In2GaNAs2 [Imm2], (100) surface, 3.9 Å film by GGA-PBE => E_surf 0.27 J/m2
gamma-yttrium disilicate by HSE06@PBE => calculated lowest direct bandgap 6.843 eV
orthorhombic ordered Ge0.5Si2.5C [Amm2] by r2SCAN+rVV10 => density of states within about 0.4 eV of the Fermi energy 0.135 states/eV per atom
trigonal Mo2Nb [P-3m1], substitutional tin on the niobium site, +2.4% (0001) biaxial strain ({111} of the parent cubic lattice), 11.1% Sn-doped by LDA => density of states within about 0.4 eV of the Fermi energy 0.635 states/eV per atom
trigonal InAgNi [P3m1] by GGA-PBEsol => elastic stiffness c33 189.1 GPa, elastic stiffness c44 27.23 GPa, ν_H 0.409, speed of sound (longitudinal, polycrystalline) 4.021 km/s, v_t (polycrystal) 1.579 km/s, Debye temperature (elastic) 212.9 K
rock-salt AlAs [Fm-3m], (001) surface, 13.1 Å film by PBE+D3(BJ) => electron work function 4.69 eV
monoclinic InAl5P3As3 (010) [Cm], 12.0 Å thick film by HSE06@PBE => calculated lowest direct bandgap 2.255 eV
monoclinic SnZr2HfS8 [Cm], 2D form, layer number N = 1 by r2SCAN+rVV10 => ionization potential 6.87 eV
hexagonal ordered In0.5Ga0.5Te [P6_3mc], 2D form, 2 ML by PBE+D3(BJ) => average nearest-neighbor distance 2.691 Å, vertical distance between the top and bottom atoms 13.92 Å, mean layer spacing 8.591 Å
α-gallium phosphate by PBE0@PBE => calculated electronic band gap 7.36 eV; vs observed: band gap = 7.1 eV
Al2CuMg, slab cut parallel to the (001) plane, approx. thickness 14 Å, Cd instead of the outermost Al by GGA-PBEsol => electron work function 4.08 eV
purple gold (AuAl2), (111) slab, 10.4 Å thick film by GGA-PBEsol (remark: doubtful) => density of states within about 0.2 eV of the Fermi energy 0.490 states/eV per atom
trigonal GaBP2 (11-20) [P3m1], 7.0 Å thick film by GGA-PBE (remark: doubtful: it includes the strain energy of another functional's geometry) => E_surf 0.43 J/m2
Hf3ZrSe8 [P-3m1], neutral Hf vacancy (site 2 of 2), 36-atom cell, from the pure elements by PET-OMat-S+D3(BJ) (machine-learned potential) => defect formation enthalpy ΔH_f 7.14 eV
tetragonal ordered Hf0.5Zr0.5Ge0.5Sn0.5O4 [I-4], neutral hydrogen interstitial, 24-atom host supercell, chemical potentials taken from the elemental phases by rev-vdW-DF2 (remark: doubtful: it includes the strain energy of another functional's geometry) => defect formation enthalpy ΔH_f 2.87 eV
Ga [Cmce], (010) surface, 3.9 Å film by CHGNet 0.3.0 (machine-learned potential) => E_surf 0.31 J/m2; vs observed: Ga (Cmce): mean surface energy = 0.767 J/m² (283 to 293 K)